compound	symmetry	case	expt.	method	result
ZrGeS3Se	Cmc21	-	-	rVV10	formation energy -0.95 eV/atom
CuNaS	F-43m	-	-	PBEsol+D3(BJ)	hole mass (harmonic mean over directions) 0.301 m_e
cubic FeO3Sr	-	-	saturation moment per atom = 0.7 μB (in a saturating field, 4 K, pulsed-field magnetization along [111])	HSE	magnetic moment 0.80 μB/atom
AuW5	Cmmm	-	-	r2SCAN+SOC	volume 16.1 Å³/atom
MgAg2GeSe4	I-42m	-	-	r²SCAN	volume 25.9 Å³/atom
CdHg3SSeTe2	Cm	-	-	r²SCAN	formation energy -0.31 eV/atom
BrClLuScTe2	Pmm2	+3% biaxial strain in the (001) plane	-	HSE06+D3	volume 33.4 Å³/atom
CoO2Pd delafossite	-	+2.4% shear strain between [11-20] and [1-100]	unstrained CoO2Pd (R-3m): band gap = 0 eV (a metal, no gap)	HSE	computed band gap 0.00 eV
IrAl	Pm	-	-	rMS-RPBEl	volume 14.3 Å³/atom
CoFeNi2	P4/mmm	+1% biaxial strain in the (001) plane	-	HSE	volume 11.5 Å³/atom
Au3NbSe2Te2	Cmm2	on the lattice of Ag3NbSe2Te2	-	HSE	computed band gap 1.33 eV
HfI6V	C2/m	-	-	rVV10	volume 37.0 Å³/atom